Simulation summary

trigonal As$_{2}$B$_{3}$InN$_{6}$ (P3m1) by PBE+D3(BJ) => DOS near E$_{F}$ (about ±0.4 eV) 0.215 states/eV per atom
tetragonal HfO$_{4}$Ti (I4$_{1}$/a) by PBEsol => volume 10 Å^3/atom
monoclinic Mo$_{3}$O$_{12}$W (Pm) by LDA => calculated band-gap energy 1.2 eV
orthorhombic AlGaNi$_{8}$Y$_{2}$ (Cmmm), +0.5% biaxial strain in the (010) plane by PBEsol => volume 14 Å^3/atom
orthorhombic In$_{2}$N$_{5}$Sc$_{3}$ (Immm) by PET-OMat-S (machine-learned potential) (remark: without LO-TO splitting) => ω$_{max}$(Γ) 582 cm⁻¹
monoclinic HfO$_{4}$V (P2$_{1}$) by r2SCAN => magnetization M 0.2 μB/atom
orthorhombic CaO$_{4}$Zn$_{3}$ (Amm2) by r2SCAN => mass per unit volume 4.547 g/cm^3, average nearest-neighbor distance ⟨d$_{NN}$⟩ 1.985 angstrom, a-axis length 3.382 angstrom, lattice parameter b 7.854 angstrom, lattice parameter c 8.256 angstrom, average distance from the Ca site to its 4 nearest neighbors 2.196 angstrom
tetragonal HfN$_{2}$V (P4/mmm), spins alternating (110) planes by PBEsol => volume 10 Å^3/atom
hexagonal Al$_{3}$Sc$_{2}$Ta$_{2}$ (P6/mmm) by LDA => calculated band-gap energy 0.0 eV
tetragonal LaMgO$_{4}$Y (I4mm) by WC => calculated lowest direct band-gap energy E$_{dir}$ 2.793 eV
trigonal ReSTe$_{3}$V (P3m1), at 2 GPa by r²SCAN+D3(BJ) => a-axis length 3.426 angstrom, lattice parameter c 12.76 angstrom, mass per unit volume 8.349 g/cm^3, average nearest-neighbor distance ⟨d$_{NN}$⟩ 2.570 angstrom, shortest center-to-vertex distance in the V coordination polyhedron 2.354 angstrom, d$_{max}$ from V to its first coordination shell 2.354 angstrom
Ag3Cu3Sn2 (Pmm2), -1.5% biaxial strain in the (100) plane, other dimensions held by PBEsol => DOS near E$_{F}$ (about ±0.2 eV) 0.259 states/eV per atom, strain energy per atom 5.829 meV atom⁻¹, average in-plane stress (tensile positive) -3.831 GPa
smithsonite (ZnCO3) (R-3c) by WC => volume 9 Å^3/atom; vs measured: volume 9.39 Å³/atom (diffraction)
Ga4Te2SeS, sheet by PBEsol (remark: doubtful) => IP 5.5 eV
CSnZr$_{2}$ MAX phase, +1.6% uniaxial strain along [11-20], other dimensions held by rev-vdW-DF2 => DOS near E$_{F}$ (about ±0.2 eV) 0.395 states/eV per atom
ScGaS2Se (P2/m) by PBEsol => volume 22 Å^3/atom
CdMnTe2 (Cmmm), +2% biaxial strain in the (100) plane, other dimensions held by PBE => max. atomic spin moment m$_{s}$ 4.100 Bohr magnetons, strain energy per atom 7.158 meV atom⁻¹, average in-plane stress (tensile positive) 2.138 GPa
cubic BrCs$_{2}$I (Fm-3m) by GW (G0W0 from PBE) => calculated band-gap energy 6.2 eV
hexagonal Al$_{3}$CoEu$_{8}$ (P6$_{3}$mc) by PBE+U => volume 33 Å^3/atom
Pt by LDA => volume 15 Å^3/atom; vs measured: volume 15.09 Å³/atom (diffraction)
tetragonal N$_{2}$TiZr (P4/mmm) by PBE => volume 11 Å^3/atom
orthorhombic RuSe$_{2}$ (Pnnm) by PET-OMat-S (machine-learned potential) => min. optical phonon freq. at Γ (imag. as negative) 125.6 cm⁻¹
monoclinic Ca$_{2}$Cl$_{2}$N$_{2}$Si (C2/m), at 2 GPa by PET-OMat-S (machine-learned potential) => bulk elastic modulus 52 GPa
Ti4PtNi3Si4 (Pm) by PBEsol => volume 13 Å^3/atom
HfNiSi4 (P2/c) by r2SCAN (remark: doubtful: it includes the strain energy of another functional's geometry) => heat of formation -0.2 eV/atom
Ta3GeO8 (I-42m) by PBEsol (remark: doubtful: it includes the strain energy of another functional's geometry) => heat of formation -2.4 eV/atom
rhombohedral AsF$_{6}$Li (R-3), +3% biaxial strain in the (10-10) plane, other dimensions held by PBE (remark: doubtful) => hole effective mass (harmonic mean over directions) 7.569 m_0
rhombohedral S$_{3}$Sb$_{2}$ (R-3m), +1.5% biaxial strain in the (0001) plane, other dimensions held by PW91 => calculated band-gap energy 0.2 eV; vs measured: unstrained S3Sb2 (antimonite, Pnma): band gap 1.7 eV
monoclinic O$_{8}$Ti$_{3}$V (Cm) by PBE => heat of formation -2.8 eV/atom
orthorhombic AlO$_{4}$Ta (Cmc2$_{1}$), +1.5% biaxial strain in the (001) plane by r2SCAN => volume 12 Å^3/atom; vs measured: unstrained AlO4Ta (C2/m): volume 11.73 Å³/atom (diffraction)
rhombohedral C$_{4}$Si (R3m), +1% biaxial strain in the (0001) plane by r2SCAN => calculated lowest direct band-gap energy E$_{dir}$ 3.161 eV
cubic S (Pm-3m) by AM05 => volume 16 Å^3/atom; vs measured: S (Fddd): volume 25.52 Å³/atom (diffraction)